First-principles data

ZrSiO4 (space group I41/amd), +3% biaxial strain in the (110) plane by r²SCAN+D3(BJ) -> computed minimum direct band gap 5.339 eV
SrTiO3 (space group P21/m) by HISS -> computed minimum direct band gap 6.770 eV [experiment: SrTiO3 (cubic perovskite, Pm-3m): smallest direct gap 3.77 eV (single crystal, 300 K, spectroscopic ellipsometry)]
Cd₂Mg₂STe₃ (space group Cm), (001) biaxial strain, ε = -1.2% by DFT (PBEsol) -> computed minimum direct band gap 1.169 eV
AlGaIn₄N₆ (space group Pm), uniaxial [100] strain of +1% by DD-r²SCANH -> computed minimum direct band gap 1.404 eV